Simulation summary

| crystal | symmetry | system | method | remark | result | expt. |
|---|---|---|---|---|---|---|
| gadolinium rubidium potassium sulfide Gd3RbK2S6 | C2/m | - | hybrid DFT (HSE06) | - | harmonic mean of the directional hole effective masses 0.524 m_e; polycrystalline shear modulus in the Voigt-Reuss-Hill approximation 27.72 GPa; Hill Young's modulus E_H 68.68 GPa; maximum atom-resolved spin moment 7.018 Bohr magnetons; Poisson's ratio (Voigt–Reuss–Hill average) 0.239; longitudinal acoustic velocity (polycrystalline average) 4.379 km/s | - |
| KRbZrClI3Br2 | P1 | - | optB86b-vdW | - | m_e* 1.35 m_e | - |
| PtSSe | C2/m | - | r²SCAN+D3(BJ) | - | a 11.48 angstrom; b 3.601 angstrom; unit-cell parameter c 6.245 angstrom; ρ 7.980 g/cm³; average nearest-neighbor distance ⟨d_NN⟩ 2.423 angstrom; β (conventional cell) 99.30 deg | - |
| Ba-Ca-Cu-In compound BaCaCuIn | R3m | - | DFT (r2SCAN) | - | calculated energy gap 0.00 eV | - |
| scandium bismuth sulfide ScBiS2 | C2/c | -2.4% uniaxial strain along [010], other dimensions held | DFT-PBEsol | without LO-TO splitting | top zone-centre optical mode 371 cm⁻¹ | - |
| SrNbNO2 | P4mm | - | DFT (r2SCAN) | - | polycrystalline shear modulus in the Voigt-Reuss-Hill approximation 53.46 GPa; Hill Young's modulus E_H 134.5 GPa; elastic constant C11 289.6 GPa; elastic constant C12 93.54 GPa; elastic constant C13 88.27 GPa | - |
| palladium indium antimonide Pd6InSb | P-6m2 | - | hybrid DFT (HSE06) | - | calculated energy gap 0.00 eV | - |
| HgZn3S2Te2 | P3m1 | - | Stillinger-Weber (force field) | - | compression modulus 85 GPa | - |
| Ti3ReNi2 | P4/mmm | -1.5% uniaxial strain along [100] | DFT (r2SCAN) | - | lowest ω_opt(Γ) (< 0 if imaginary) 100.3 cm⁻¹ | - |
| MgYIr4 | F-43m | - | rVV10 | - | mean density of states in a window of roughly ±0.2 eV centred on E_F 0.961 states/eV per atom | - |
| indium tantalum sulfide In3TaS4 | I-43m | - | DFT (r2SCAN) | - | average electronic part of the relative permittivity 7.665; n_∞ (orientational average) 2.768; refractive index difference n_e − n_o 0.000 | - |
| NaSr4B3N6 | Im-3m | - | DFT (r2SCAN) | - | mean atomic volume 15.3 A^3/atom | volume = 15.48 Å³/atom (diffraction) |
| AlNbO4 | I-4m2 | started as I-4m2 | AM05 | doubtful | m_e* 0.53 m_e | - |
| VSeBr | P21/m | at 6 GPa | DFT (LDA) | - | magnetization M 0.66 μB per atom | - |
| ZnBiAsSe | R3m | - | WC | - | calculated direct band gap 0.580 eV | - |
| Ni-Cu-Al compound NiCuAl | Imma | - | MACE-MPA-0 (machine-learned potential) | - | compression modulus 122 GPa | - |
| Sc3AlO | Pm-3m | - | MACE-MPA-0 (machine-learned potential) | - | longitudinal acoustic velocity (polycrystalline average) 7.095 km/s; S-wave velocity of the polycrystalline material 4.269 km/s; Debye temperature derived from elastic moduli 546.8 K | - |
| Co3Ni | Pm-3m | at 1.5 GPa | HISS | - | mean density of states in a window of roughly ±0.2 eV centred on E_F 0.365 states/eV per atom; spin polarization ratio near the Fermi energy -50.14 %; maximum atom-resolved spin moment 2.224 Bohr magnetons | - |
| HgTe | F-43m | at 4 GPa | TM | - | mean atomic volume 32.1 A^3/atom | HgTe (F-43m) at ambient pressure: volume = 33.50 Å³/atom (diffraction) |
| AcCuSeO6 | P312 | - | DFT-PBEsol | without LO-TO splitting | top zone-centre optical mode 690 cm⁻¹ | - |
| Hf2OS | P63/mmc | on the lattice of Hf2CS | DFT-PBEsol | - | mean density of states in a window of roughly ±0.2 eV centred on E_F 0.783 states/eV per atom | - |
| BaLuO6Br | P312 | on the lattice of BaLuO6I | hybrid DFT (HSE06) | - | calculated energy gap 2.72 eV | - |
| Lu-Zr compound LuZr3 | P-6m2 | - | PET-OMat-S (machine-learned potential) | - | compression modulus 75 GPa | - |
| LaCoIn5 | P4/mmm | - | DFT (LDA) | - | mean atomic volume 22.2 A^3/atom | - |